First-principles data

- monoclinic PbSi5N8 [Pm, No. 6]: GFN1-xTB (tight binding) bulk modulus 145 GPa
- trigonal lanthanum ferrite [P3m1, No. 156]: GGA-PBE calculated energy band gap 0.76 eV
- Be12Hf [I4/mmm]: PW91 density of states N(E) averaged over approximately E_F ± 0.4 eV 0.193 states/eV per atom
- monoclinic ordered Si0.25Ge0.75O2 [C2, No. 5], +3% axial strain in the [100] direction: r²SCAN orientationally averaged effective hole mass (harmonic average) 2.790 m0, elastic strain energy 1.631 meV per atom, uniaxial stress (tension positive) 1.236 GPa
- orthorhombic lithium orthoniobate [Pnma, No. 62], cell parameters taken from Li3VO4: GGA-PBEsol calculated energy band gap 5.32 eV
- monoclinic Sn3GeSi2N8 [Pm, No. 6], +2% axial strain in the [001] direction: GGA-PBE (remark: doubtful) orientationally averaged effective hole mass (harmonic average) 2.070 m0
- tetragonal BaCaTi2O6 [P4/mmm, No. 123]: GGA-PBE calculated energy band gap 1.82 eV
- gamma-tungsten trioxide, -2% axial strain in the [010] direction: GGA-PBEsol cell volume per atom 13.4 Å³ per atom [lab value: unstrained WO3 (P21/c): volume = 13.22 Å³/atom (diffraction)]
- FePt2Ni9 [Cmmm], +4.5% biaxial strain in the (001) plane: EAM (force field) elastic strain energy 18.74 meV per atom, direction-averaged in-plane stress σ_ip (positive for tension) 4.776 GPa
- KBiTi2O6 [Fm-3m], on the lattice of KBiHf2O6: r²SCAN+SOC calculated minimum vertical band gap 0.925 eV [lab value: unstrained K0.5Bi0.5TiO3 (alloy, P4mm): optical gap = 3.01 eV (ceramic, direct-gap Tauc plot, UV-visible Tauc plot)]
- SnCdO2 [P4mm]: MACE-MPA-0 (machine-learned potential) (remark: doubtful: it includes the strain energy of another functional's geometry) formation energy per atom -1.11 eV atom⁻¹
- Ge2SiP3, 2D form, under an in-plane biaxial strain of +1.5%: GLLB-SC calculated minimum vertical band gap 2.709 eV